When unstrained ZnS (β, F-43m) is measured, the band gap is 3.6 eV (0 K).
Q: What does GW (G0W0@PBE) give for zinc-blende ZnS (uniaxial strain ε = -2% along [111])?
A: The computed electronic band gap is 3.28 eV.

Task: estimate the DFT-LDA result for Hf2ZrCN2 (space group Imm2, no. 44) ((001) biaxial strain, ε = +1%).
Answer: computed electronic band gap 0.00 eV

Task: estimate the PBEsol0 result for ordered CsI0.5Br0.5 (space group Fm-3m, no. 225) ((001) biaxial strain, ε = +1.6%).
Answer: computed electronic band gap 5.67 eV

When B (phase not stated) is measured, the band gap is 1.5 eV (approximate).
Q: What does r2SCAN meta-GGA give for α-B (space group R-3m)?
A: The computed electronic band gap is 1.60 eV.

Task: estimate the HSE06 hybrid DFT result for Pb2Sn2S3Se (space group Pm, no. 6) (shear strain of +1.5% between the [010] and [100] directions) (remark: doubtful: the step to a band edge, which was taken from another method's bands, may not hold here).
Answer: computed electronic band gap 0.00 eV

Q: What does r2SCAN meta-GGA give for Fe4Ni (space group I4/mmm)?
A: The computed electronic band gap is 0.00 eV.

As measured, SiO2 (phase not stated) has a band gap of 9.0 eV (indirect).
Q: What does PBE+D3(BJ) give for β-quartz SiO2?
A: The computed electronic band gap is 5.96 eV.

Q: What does RPBE give for PdNiGeSi (space group P4mm, no. 99) ((100) biaxial strain, ε = +1.6%)?
A: The computed electronic band gap is 0.00 eV.

Task: estimate the GGA-PBEsol result for TaWMo2Si8 (space group Pmmm, no. 47) ((100) biaxial strain, ε = +0.75%).
Answer: computed electronic band gap 0.00 eV

In the lab, unstrained MgTe (β, wurtzite, P63mc) shows a band gap of 3.49 eV (direct).
Task: estimate the DFT-LDA result for wurtzite MgTe (+2% biaxial (0001) strain at constant perpendicular cell length).
Answer: computed electronic band gap 2.18 eV

Q: What does DFT-LDA give for InAl2N3 (space group P3m1, no. 156)?
A: The computed electronic band gap is 1.12 eV.

Experimentally, unstrained CuInSe2 (chalcopyrite, I-42d) has a band gap of 1.02 eV.
Q: What does HSE06 hybrid DFT give for chalcopyrite CuInSe2 (space group I-42d) (+2.4% uniaxial strain along [110], other dimensions held)?
A: The computed electronic band gap is 0.67 eV.

Task: estimate the r2SCAN meta-GGA result for a 2D sheet of GaN.
Answer: computed electronic band gap 2.71 eV

Task: estimate the r²SCAN0 result for ScInY2O6 (space group R3, no. 146) ((10-10) biaxial strain, ε = -3%).
Answer: computed electronic band gap 6.63 eV

Q: What does GGA-PBEsol give for B2 MgAu (space group Pm-3m) (at 12 GPa)?
A: The computed electronic band gap is 0.00 eV.

Task: estimate the AM05 result for MgAgCu (space group Imma, no. 74) (uniaxial strain ε = +2% along [010]).
Answer: computed electronic band gap 0.00 eV

Q: What does GLLB-SC give for In2GaYN4 (space group Pm, no. 6) (external pressure of 3 GPa)?
A: The computed electronic band gap is 1.76 eV.

Q: What does DFT-LDA give for FeBi (space group Cmcm, no. 63) (remark: not the ground state)?
A: The computed electronic band gap is 0.00 eV.

Task: estimate the GGA-PBEsol result for ordered PtGe0.25Si0.75 (space group Cm, no. 8).
Answer: computed electronic band gap 0.00 eV

Measurements on Ag2BiO3 (Pnn2) find an optical gap of 1.25 eV (roughly, at an unstated temperature, by spectroscopic ellipsometry, on a polycrystal).
Q: What does r2SCAN meta-GGA give for Ag2BiO3 (space group Pc, no. 7) (shear strain of +3.38% between the [100] and [010] directions)?
A: The computed electronic band gap is 0.98 eV.

Q: What does WC give for Ru2Pd5Ge2Si2 (space group P3m1, no. 156)?
A: The computed electronic band gap is 0.00 eV.

Task: estimate the r2SCAN meta-GGA result for Pb4Sb2S5Te2 (space group R-3m, no. 166) (uniaxial strain ε = -2.4% along [1-100]).
Answer: computed electronic band gap 0.46 eV

Measurements on PtSe2 (1T, P-3m1) find a band gap of 0.62 eV (film, bilayer, scanning tunneling spectroscopy).
Q: What does PBE+D3(BJ) give for CdI2-type PtSe2 (external pressure of 1.5 GPa)?
A: The computed electronic band gap is 0.00 eV.

Task: estimate the GGA-PBEsol result for CsW2C6 (space group Fd-3m, no. 227).
Answer: computed electronic band gap 0.00 eV